DFT results

| formula | space group | system | lab value | theory | remark | result |
|---|---|---|---|---|---|---|
| In3PSb2 | I-4m2 | - | - | PET-MAD-S 1.6 (machine-learned potential) | - | frequency of the lowest Γ-point optical mode (negative values denote imaginary frequencies) 42.67 cm⁻¹; average lattice thermal conductivity at 300 K 11.22 W/(m·K); lattice thermal conductivity κ⊥ (normal to c) at 300 K 12.33 W/(m·K); c-axis lattice thermal conductivity at 300 K 8.992 W/(m·K); isotopically pure lattice thermal conductivity κ_pure at 300 K, averaged over x, y and z 11.27 W/(m·K) |
| La2TaNb3Au4 | C222 | - | - | SG4 | - | computed energy band gap 0.00 eV |
| Ca3Ag2Ga | P4/mmm | - | - | MACE-MPA-0 (machine-learned potential) | without LO-TO splitting | highest Γ-point phonon frequency 159 cm⁻¹ |
| YMoGe | P4/nmm | at the lattice parameters of YTaGe | - | PBEsol | - | computed energy band gap 0.00 eV |
| Ta2Zr2GeSi | P4mm | at the lattice parameters of Ta2V2GeSi | - | PBEsol | - | electronic DOS in a window of about ±0.2 eV centered on the Fermi energy 0.495 states/eV per atom |
| Sr2GeI6 | R-3m | - | - | rVV10 | - | frequency of the lowest Γ-point optical mode (negative values denote imaginary frequencies) 13.50 cm⁻¹ |
| TiCuAl2 | P4/mmm | - | - | r2SCAN | - | density ρ 4.754 g/cm³; average nearest-neighbor distance ⟨dNN⟩ 2.714 Å; lattice parameter a 3.924 Å; lattice constant c 3.751 Å; avg. NN distance at the Ti site (12 neighbors) 2.735 Å |
| MoTa3 | Immm | 8 GPa | - | HSE06 | - | electronic DOS in a window of about ±0.2 eV centered on the Fermi energy 0.715 states/eV per atom; mean Fermi velocity ⟨vF⟩ 5.513 10⁵ m/s |
| NbIr | P2_1/m | - | NbIr (P4/mmm): volume = 15.65 Å³/atom (diffraction) | PBEsol | - | mean atomic volume 15.7 A^3/atom |
| Ag10CoNi | I4/mmm | - | - | r2SCAN | - | frequency of the lowest Γ-point optical mode (negative values denote imaginary frequencies) 58.96 cm⁻¹ |
| Pb2SiGe5 | Cm | - | - | PET-OMAD-S (machine-learned potential) | - | transverse elastic wave velocity in the polycrystal 1.889 km/s; Debye characteristic temperature from elastic data 210.9 K |
| LiTaN2 | I-42d | - | - | PET-MAD-S 1.6 (machine-learned potential) | - | bulk modulus B0 82 GPa |
| Au2Pd2SnSb | R3m | on the lattice of Au2In2SnSb | - | r2SCAN | - | electronic DOS in a window of about ±0.2 eV centered on the Fermi energy 0.470 states/eV per atom; ħω_p (directional average) 4.140 eV; ħω_p,ab 4.507 eV; Drude plasma frequency for light polarized along c 3.285 eV; orientation-averaged ρλ product 17.38 10⁻¹⁶ Ω m²; bulk resistivity × MFP, basal plane 15.16 10⁻¹⁶ Ω m² |
| Cd2Zn2Se3Te | C2 | - | - | MACE-MPA-0 (machine-learned potential) | - | bulk modulus B0 45 GPa |
| SrYScTe4 | P2/m | +2.4% isotropic strain within the (001) plane | - | PET-OMAD-S (machine-learned potential) | - | mean atomic volume 35.4 A^3/atom |
| ZrPdLi | Fmm2 | - | - | HSE06 | - | mean atomic volume 17.1 A^3/atom |